DFT results

crystal & space group & system & method & remark & result & experiment \\
\hline
Bi2TeSe & P3m1 & -1.5% uniaxial strain along [1-100] & DFT-LDA & doubtful: the gap is so narrow that the bands may be crossed or inverted & computed direct gap E$_{g}$,dir 0.081 eV & - \\
orthorhombic AgCdVO$_{4}$ & No. 62 & -1.2% uniaxial strain along [001] & LAK & - & computed direct gap E$_{g}$,dir 2.508 eV & - \\
ZrOS & P-4m2 & - & PBE0@PBE & - & computed band gap 3.6 eV & - \\
tetragonal Cs$_{3}$BrI$_{2}$ & No. 123 & - & MACE-MPA-0 (machine-learned potential) & without LO-TO splitting & top zone-centre optical mode 116 cm⁻¹ & - \\
Zr2Ti2Si3Ge & Pm & - & PET-OMat-S (machine-learned potential) & - & bulk modulus B 136 GPa & - \\
monoclinic HfZrTiSiO$_{8}$ & No. 3 & -2% biaxial strain in the (100) plane & r2SCAN meta-GGA & - & a-axis length 5.451 Å; lattice constant b 5.309 Å; unit cell dimension c 5.457 Å; ρ 5.595 g/cm^3; mean NN distance 1.870 Å; minimum distance from O to its nearest neighbors 1.788 Å & - \\
monoclinic InGa$_{3}$P$_{4}$ & No. 8 & +2.4% biaxial strain in the (100) plane & DFT (PBEsol) & - & first-shell P bond distance (max.) 2.545 Å; strain perpendicular to the (100) plane -1.133 % & - \\
SnGe3O7 & C2 & - & r2SCAN meta-GGA & - & mean Sn-site bond distance (CN = 4) 2.347 Å & - \\
monoclinic In$_{2}$GeSiO$_{7}$ & No. 8 & - & HSE06@PBE & - & computed band gap 4.3 eV & - \\
6H-SiC & P63mc & started as P63mc & non-SCC DFTB (tight binding) & - & bulk modulus B 197 GPa & bulk modulus 216.5 GPa (6H, ultrasonic) \\
WMoSe4 & P-6m2 & - & PBE+D3(BJ) & - & computed band gap 0.8 eV & Mo0.5W0.5Se2 (monolayer, P63/mmc): optical gap 1.65 eV (monolayer, 12 K, photoluminescence) \\
rhombohedral BiBPAs & No. 160 & - & DFT (PBE) & - & total DOS at the Fermi energy 0.349 states/eV per atom & - \\
MnAl6 & Cmcm & - & DFT (PBEsol) & - & density of states N(E) averaged over approximately E$_{F}$ ± 0.4 eV 0.334 states/eV per atom & - \\
trigonal InGa$_{2}$PAs$_{2}$ & No. 156 & - & r2SCAN+D3(BJ) & - & computed direct gap E$_{g}$,dir 0.572 eV & - \\
Tb2BiO2 & I4/mmm & - & WC & - & magnetic moment 2.4 μB per atom & - \\
WMo & Cmme & +2% biaxial strain in the (100) plane & r2SCAN meta-GGA & - & first-shell Mo bond distance (max.) 2.766 Å; strain perpendicular to the (100) plane -1.400 % & - \\
Co9S8 & Fm-3m & -1% biaxial strain in the (001) plane & r2SCAN meta-GGA & - & ρ 5.770 g/cm^3; mean NN distance 2.118 Å; minimum distance from S to its nearest neighbors 2.071 Å; first-shell S bond distance (max.) 2.350 Å; strain perpendicular to the (001) plane 0.775 % & unstrained Co9S8 (Fm-3m): density 5.321 g/cm³ (pycnometry) \\
C15 ScNi$_{2}$ & - & +0.5% biaxial strain in the (001) plane & DFT (PBEsol) & - & density of states N(E) averaged over approximately E$_{F}$ ± 0.2 eV 0.719 states/eV per atom; energy relative to the unstrained structure 0.384 meV per atom; average in-plane normal stress (+ tensile, − compressive) 1.012 GPa & - \\
orthorhombic Sn$_{2}$Cd$_{2}$SeTe$_{3}$ & No. 25 & -1.2% uniaxial strain along [001] & rev-vdW-DF2 & - & average volume per atom 29 Å³ per atom & - \\
orthorhombic HfSnS$_{4}$ & No. 65 & -2.4% biaxial strain in the (001) plane & r2SCAN meta-GGA & - & density of states N(E) averaged over approximately E$_{F}$ ± 0.2 eV 0.051 states/eV per atom; energy relative to the unstrained structure 11.27 meV per atom; average in-plane normal stress (+ tensile, − compressive) -3.283 GPa & - \\
GeSi2P4 & P21/m & +2.4% biaxial strain in the (100) plane & PET-OMat-S (machine-learned potential) & - & average volume per atom 23 Å³ per atom & - \\
GeBi4Te7 & P-3m1 & +2.25% shear strain between [1-100] and [0001] & DFT-LDA & - & computed direct gap E$_{g}$,dir 0.329 eV & unstrained GeBi4Te7 (P-3m1): band gap 0.22 eV (0 K, intrinsic conductivity against temperature) \\
trigonal VSn$_{2}$S$_{6}$ & No. 164 & at 1 GPa & DFT-LDA & - & magnetic moment 0.1 μB per atom & - \\
tetragonal Sr$_{2}$ZrRuO$_{6}$ & No. 87 & +3.6% biaxial strain in the (001) plane & DFT (PBEsol) & - & density of states N(E) averaged over approximately E$_{F}$ ± 0.2 eV 0.271 states/eV per atom; near-E$_{F}$ spin polarization -89.84 %; largest on-site spin moment 1.395 Bohr magnetons; energy relative to the unstrained structure 31.86 meV per atom; average in-plane normal stress (+ tensile, − compressive) 10.72 GPa & - \\
Re2SSe3 & Cm & - & DFT (PBE) & doubtful: it includes the strain energy of another functional's geometry & formation enthalpy -0.3 eV/atom & - \\
tetragonal Li$_{2}$Fe$_{2}$PAs & No. 99 & spins alternating (001) planes & DFT (PBEsol) & - & density of states N(E) averaged over approximately E$_{F}$ ± 0.4 eV 0.545 states/eV per atom; largest on-site spin moment 0.280 Bohr magnetons & - \\
Os & P63/mmc & - & r2SCAN meta-GGA & - & frequency of the lowest Γ-point optical mode (negative values denote imaginary frequencies) 168.3 cm⁻¹ & - \\
monoclinic WHf$_{2}$TiS$_{5}$Se$_{3}$ & No. 6 & - & MACE-MPA-0 (machine-learned potential) & doubtful: it includes the strain energy of another functional's geometry & formation enthalpy -1.1 eV/atom & - \\
rhombohedral MnWF$_{6}$ & No. 148 & -0.8% biaxial strain in the (0001) plane & PW91 & - & magnetic moment 0.4 μB per atom & - \\
rhombohedral RuCo$_{2}$PtSi$_{8}$ & No. 160 & -3% biaxial strain in the (0001) plane & SevenNet-0 (machine-learned potential) & - & average volume per atom 14 Å³ per atom & - \\
hexagonal MoVS$_{4}$ & No. 187 & on the lattice of MoVSe4 & optB88-vdW & - & computed band gap 0.0 eV & - \\
orthorhombic MgZnHgTe$_{3}$ & No. 44 & +2% biaxial strain in the (001) plane, other dimensions held & DFT (PBEsol) & - & computed direct gap E$_{g}$,dir 0.619 eV & - \\